First-principles data

| Crystal | Space group | measured | Method | Remark | Result |
|---|---|---|---|---|---|
| double perovskite Sr2MgWO6 | I4/m, No. 87 | - | r2SCAN meta-GGA | - | upper limit of the phonon spectrum 854 1/cm; average phonon wavenumber 335 1/cm; first-moment Debye temperature 642 K; width of the largest phonon bandgap 85 1/cm; zero-point energy correction 62.2 meV per atom; cv at 298 K 0.408 J/g·K |
| K2GeAs2 | Ibam, No. 72 | - | r²SCAN+rVV10 | - | upper limit of the phonon spectrum 279 1/cm; average phonon wavenumber 133 1/cm; first-moment Debye temperature 255 K; width of the largest phonon bandgap 7 1/cm; zero-point energy correction 24.7 meV per atom; cv at 298 K 0.398 J/g·K |
| fergusonite LuNbO4 | - | - | r2SCAN meta-GGA | - | upper limit of the phonon spectrum 844 1/cm; frequency of the uppermost LO branch as q → 0 842 1/cm; average phonon wavenumber 364 1/cm; first-moment Debye temperature 698 K; width of the largest phonon bandgap 29 1/cm; zero-point energy correction 67.7 meV per atom |
| AgBSe2 | I-42d, No. 122 | - | r2SCAN meta-GGA | - | upper limit of the phonon spectrum 616 1/cm; frequency of the uppermost LO branch as q → 0 596 1/cm; average phonon wavenumber 231 1/cm; first-moment Debye temperature 444 K; width of the largest phonon bandgap 197 1/cm; zero-point energy correction 43.0 meV per atom |
| LaIrP (lanthanum iridium phosphide) | I41md, No. 109 | - | r2SCAN meta-GGA | - | upper limit of the phonon spectrum 334 1/cm; average phonon wavenumber 152 1/cm; first-moment Debye temperature 292 K; width of the largest phonon bandgap 79 1/cm; zero-point energy correction 28.4 meV per atom; cv at 298 K 0.195 J/g·K |
| MgMnP2O7 | C2, No. 5 | - | r²SCAN+U | - | upper limit of the phonon spectrum 1228 1/cm; frequency of the uppermost LO branch as q → 0 1218 1/cm; average phonon wavenumber 495 1/cm; first-moment Debye temperature 950 K; width of the largest phonon bandgap 206 1/cm; zero-point energy correction 92.1 meV per atom |
| ZnS (zinc sulfide) | P63mc, No. 186 | ZnS (F-43m): Debye temperature = 346 K (from elastic constants, from measured elastic constants) | r2SCAN meta-GGA | - | upper limit of the phonon spectrum 343 1/cm; average phonon wavenumber 213 1/cm; first-moment Debye temperature 409 K; width of the largest phonon bandgap 63 1/cm; zero-point energy correction 39.7 meV per atom; cv at 298 K 0.462 J/g·K |
| InTe-I | - | - | r²SCAN+rVV10 | has imaginary modes; may be too low, without LO-TO splitting | upper limit of the phonon spectrum 189 1/cm |
| Ba10TiRu4O20 (barium titanium ruthenium oxide) | Fmm2, No. 42 | - | r2SCAN meta-GGA | may be too low, without LO-TO splitting | upper limit of the phonon spectrum 742 1/cm |
| Y3Ni4B4C3 | I4/mmm | - | r2SCAN meta-GGA | - | upper limit of the phonon spectrum 1276 1/cm; average phonon wavenumber 375 1/cm; first-moment Debye temperature 719 K; width of the largest phonon bandgap 302 1/cm; zero-point energy correction 69.7 meV per atom; cv at 298 K 0.457 J/g·K |
| SrMn3(PO4)3 | Imma | - | r²SCAN+U | - | upper limit of the phonon spectrum 1164 1/cm; frequency of the uppermost LO branch as q → 0 1163 1/cm; average phonon wavenumber 456 1/cm; first-moment Debye temperature 874 K; width of the largest phonon bandgap 166 1/cm; zero-point energy correction 84.7 meV per atom |
| W3MoSe8 (tungsten molybdenum selenide) | P-6m2, No. 187 | - | r²SCAN+rVV10 | - | upper limit of the phonon spectrum 355 1/cm; average phonon wavenumber 194 1/cm; first-moment Debye temperature 372 K; width of the largest phonon bandgap 0 1/cm; zero-point energy correction 36.0 meV per atom; cv at 298 K 0.216 J/g·K |
| Cu2ZnSiTe3S | Cm | - | r2SCAN meta-GGA | - | upper limit of the phonon spectrum 436 1/cm; frequency of the uppermost LO branch as q → 0 436 1/cm; average phonon wavenumber 165 1/cm; first-moment Debye temperature 316 K; width of the largest phonon bandgap 61 1/cm; zero-point energy correction 30.7 meV per atom |
| Ba2OTe | P4/nmm, No. 129 | Debye temperature = 158 K (calorimetric, T^3 term of heat capacity) | r²SCAN+rVV10 | - | upper limit of the phonon spectrum 434 1/cm; frequency of the uppermost LO branch as q → 0 434 1/cm; average phonon wavenumber 135 1/cm; first-moment Debye temperature 260 K; width of the largest phonon bandgap 45 1/cm; zero-point energy correction 25.2 meV per atom |
| LiBa3IrO6 | C2/c | - | r2SCAN meta-GGA | - | upper limit of the phonon spectrum 661 1/cm; average phonon wavenumber 270 1/cm; first-moment Debye temperature 518 K; width of the largest phonon bandgap 55 1/cm; zero-point energy correction 50.2 meV per atom; cv at 298 K 0.328 J/g·K |
| ZnScCrO4 (zinc scandium chromium oxide) | Imma, No. 74 | - | r²SCAN+U | - | upper limit of the phonon spectrum 687 1/cm; frequency of the uppermost LO branch as q → 0 674 1/cm; average phonon wavenumber 378 1/cm; first-moment Debye temperature 724 K; width of the largest phonon bandgap 0 1/cm; zero-point energy correction 70.2 meV per atom |
| Ga4Cr2O9 (gallium chromium oxide) | P-3c1, No. 165 | - | r²SCAN+U | - | upper limit of the phonon spectrum 712 1/cm; average phonon wavenumber 400 1/cm; first-moment Debye temperature 768 K; width of the largest phonon bandgap 0 1/cm; zero-point energy correction 74.4 meV per atom; cv at 298 K 0.516 J/g·K |
| Ta9VO25 (tantalum vanadium oxide) | I-4, No. 82 | - | r2SCAN meta-GGA | - | upper limit of the phonon spectrum 1060 1/cm; average phonon wavenumber 377 1/cm; first-moment Debye temperature 723 K; width of the largest phonon bandgap 24 1/cm; zero-point energy correction 70.1 meV per atom; cv at 298 K 0.315 J/g·K |
| AgCd2AlO4 (silver cadmium aluminum oxide) | I-42m, No. 121 | - | r2SCAN meta-GGA | may be too low, without LO-TO splitting | upper limit of the phonon spectrum 755 1/cm |
| C4H4Li2O6 | Cc, No. 9 | - | r²SCAN+rVV10 | - | upper limit of the phonon spectrum 3181 1/cm; frequency of the uppermost LO branch as q → 0 3180 1/cm; average phonon wavenumber 906 1/cm; first-moment Debye temperature 1738 K; width of the largest phonon bandgap 1335 1/cm; zero-point energy correction 168.5 meV per atom |
| Zr3Fe2Si3 (zirconium iron silicide) | Cmcm, No. 63 | - | r2SCAN meta-GGA | - | upper limit of the phonon spectrum 408 1/cm; average phonon wavenumber 237 1/cm; first-moment Debye temperature 454 K; width of the largest phonon bandgap 52 1/cm; zero-point energy correction 44.1 meV per atom; cv at 298 K 0.377 J/g·K |
| Sr3P14 (strontium phosphide) | P21/c, No. 14 | - | r2SCAN meta-GGA | - | upper limit of the phonon spectrum 473 1/cm; average phonon wavenumber 244 1/cm; first-moment Debye temperature 468 K; width of the largest phonon bandgap 71 1/cm; zero-point energy correction 45.3 meV per atom; cv at 298 K 0.528 J/g·K |
| Sm2Mo2O7 | I41/a | - | r²SCAN+U | - | upper limit of the phonon spectrum 726 1/cm; average phonon wavenumber 333 1/cm; first-moment Debye temperature 639 K; width of the largest phonon bandgap 58 1/cm; zero-point energy correction 61.9 meV per atom; cv at 298 K 0.357 J/g·K |
| AlSiTe3 | P-31m, No. 162 | - | r²SCAN+rVV10 | - | upper limit of the phonon spectrum 510 1/cm; average phonon wavenumber 173 1/cm; first-moment Debye temperature 332 K; width of the largest phonon bandgap 122 1/cm; zero-point energy correction 32.2 meV per atom; cv at 298 K 0.263 J/g·K |